Calculated properties

ThGeTe [I4/mmm] | rev-vdW-DF2 (remark: doubtful) | density of states N(E) averaged over approximately EF ± 0.4 eV: 0.260 states/eV per atom
ordered WGe0.25Si1.75 [Amm2], As_Si (site 3 of 5), 1/14 substitution | DFT-PBEsol | density of states N(E) averaged over approximately EF ± 0.4 eV: 0.189 states/eV per atom
MoRe2O9 [Cmmm] | DFT-PBE (remark: doubtful) | density of states N(E) averaged over approximately EF ± 0.4 eV: 0.291 states/eV per atom
CoRh4Fe5 [P4/m], Pt_Fe (8-fold site), 20% Pt substitution | DFT-PBEsol (remark: doubtful: the average over energy may be far from the value at the Fermi level itself, and can even change the other way) | density of states N(E) averaged over approximately EF ± 0.4 eV: 1.029 states/eV per atom | spin polarisation near the Fermi level: -21.56 %
rock-salt AlAs [Fm-3m], Zn substituting for Al, 12.5% Zn | PBE+D3(BJ) (remark: doubtful: the k-mesh, or the interpolation on it, may be too coarse) | density of states N(E) averaged over approximately EF ± 0.4 eV: 0.399 states/eV per atom
Y5Gd [Amm2] | DFT (r2SCAN) | density of states N(E) averaged over approximately EF ± 0.4 eV: 0.956 states/eV per atom | spin polarisation near the Fermi level: 1.64 % | highest spin magnetic moment among all atomic sites: 7.722 Bohr magnetons
tantalum carbide [P6_3mc], C_i (q = 0), 36-atom supercell | revPBE | density of states N(E) averaged over approximately EF ± 0.4 eV: 0.381 states/eV per atom
TiVZn6 [P4/mmm], neutral V-on-Zn antisite (next to 4 Ti and 8 Zn), 32-atom cell | DFT (r2SCAN) | density of states N(E) averaged over approximately EF ± 0.4 eV: 0.470 states/eV per atom | spin polarisation near the Fermi level: -29.59 % | net spin magnetic moment per cell: 4.23 Bohr magnetons | highest spin magnetic moment among all atomic sites: 1.599 Bohr magnetons
Al4NiPtIrRu [Pmmm] | DFT-PBEsol | density of states N(E) averaged over approximately EF ± 0.4 eV: 0.321 states/eV per atom
InTiZrC [P-6m2], substitutional vanadium on the titanium site, 12.5% V substitution | DFT-PBEsol | density of states N(E) averaged over approximately EF ± 0.4 eV: 0.373 states/eV per atom
Pt2HfSeTe5 [P3m1], I_Te (site 4 of 5), 1/20 substitution | PBE+D3(BJ) (remark: doubtful) | density of states N(E) averaged over approximately EF ± 0.4 eV: 0.359 states/eV per atom
Ti3Zn3N [Fd-3m], O substituting for N, 1 in 4 | DFT-PBEsol | density of states N(E) averaged over approximately EF ± 0.4 eV: 0.703 states/eV per atom
WNbTe4 [P-6m2], Al_Nb, 1/4 substitution | rev-vdW-DF2 | density of states N(E) averaged over approximately EF ± 0.4 eV: 0.465 states/eV per atom
ordered SnS1.5Te0.5 [P3m1], As_S (site 2 of 3), 1/12 substitution | rev-vdW-DF2 | density of states N(E) averaged over approximately EF ± 0.4 eV: 0.339 states/eV per atom
ordered Ge0.125Si0.875 [R3], Sb_Ge, 1/4 substitution | DFT (r2SCAN) (remark: doubtful) | density of states N(E) averaged over approximately EF ± 0.4 eV: 0.153 states/eV per atom
Si2CGe [P3m1], N_C (site 3 of 4), 1/12 substitution | GFN1-xTB (tight binding) | density of states N(E) averaged over approximately EF ± 0.4 eV: 0.155 states/eV per atom
ZrHf7CN7 [P1], Cl_N (site 4 of 7), 1/14 substitution | DFT-PBEsol | density of states N(E) averaged over approximately EF ± 0.4 eV: 0.251 states/eV per atom
Hf2AlTiC4 [Pmmm], neutral Hf vacancy, 32-atom cell | DFT-PBE | density of states N(E) averaged over approximately EF ± 0.4 eV: 0.341 states/eV per atom
NaCl-type hafnium carbide | DFT (r2SCAN) | density of states N(E) averaged over approximately EF ± 0.4 eV: 0.123 states/eV per atom | GH: 194.5 GPa | isotropic Young's modulus in the Voigt–Reuss–Hill (VRH) scheme: 461.8 GPa | c11: 516.2 GPa | c12: 110.6 GPa | c44: 189.2 GPa; vs experiment: shear modulus = 193 GPa (300 K), Young's modulus = 421 GPa (298 K), C11 = 500 GPa, C12 = 114 GPa (B1 NaCl, 298 K), C44 = 180 GPa (B1 NaCl, 298 K)
MoTa2N3 [R32] | RPBE | density of states N(E) averaged over approximately EF ± 0.4 eV: 0.359 states/eV per atom | ΔH_mix relative to MoN (P-6m2) and TaN (P-6m2): -3.037 meV per atom
Mo2WNbS8 [Pmm2], Br_S (next to 1 Mo and 2 Nb), 1/16 substitution | r²SCAN+rVV10 | density of states N(E) averaged over approximately EF ± 0.4 eV: 0.183 states/eV per atom
Li4Ag2InBi [R3m], neutral Bi-on-Li antisite (site 4 of 4), 32-atom cell | revPBE+D3(BJ) | density of states N(E) averaged over approximately EF ± 0.4 eV: 0.238 states/eV per atom
TiVNbHfO8 [Pmmm] | DFT-PBEsol | density of states N(E) averaged over approximately EF ± 0.4 eV: 0.386 states/eV per atom | spin polarisation near the Fermi level: 69.89 %
ReNbSi [P31m], Ge_Si (6-fold site), 1/9 substitution | DFT (r2SCAN) | density of states N(E) averaged over approximately EF ± 0.4 eV: 0.445 states/eV per atom
sodium iridate [C2/m, #12], bismuth dopant on an iridium site, 16.7% Bi | DFT-PBE | density of states N(E) averaged over approximately EF ± 0.4 eV: 0.427 states/eV per atom | spin polarisation near the Fermi level: -33.44 % | net spin magnetic moment per cell: 3.923 Bohr magnetons | highest spin magnetic moment among all atomic sites: 0.628 Bohr magnetons
nickel disilicide [Fm-3m], Ni_Si (q = 0), 24-atom supercell | DFT-PBE | density of states N(E) averaged over approximately EF ± 0.4 eV: 0.334 states/eV per atom
GaAlNSb [P2221] | optB86b-vdW | density of states N(E) averaged over approximately EF ± 0.4 eV: 0.403 states/eV per atom
Sn2Cd3Ag3 [Pmm2], Ga_Sn (12-fold site), 25% Ga substitution | PBE+D3 | density of states N(E) averaged over approximately EF ± 0.4 eV: 0.320 states/eV per atom
SnSi4C3Ge2 [P3m1] | DFT (r2SCAN) | density of states N(E) averaged over approximately EF ± 0.4 eV: 0.110 states/eV per atom
NbTiCN [R3m], Mo_Ti, 1/7 substitution | DFT (r2SCAN) | density of states N(E) averaged over approximately EF ± 0.4 eV: 0.344 states/eV per atom
PbGe [F-43m] | DFT (r2SCAN) | density of states N(E) averaged over approximately EF ± 0.4 eV: 0.161 states/eV per atom
TaTiSr2O6 [P4/mmm] | DFT-PBEsol | density of states N(E) averaged over approximately EF ± 0.4 eV: 0.204 states/eV per atom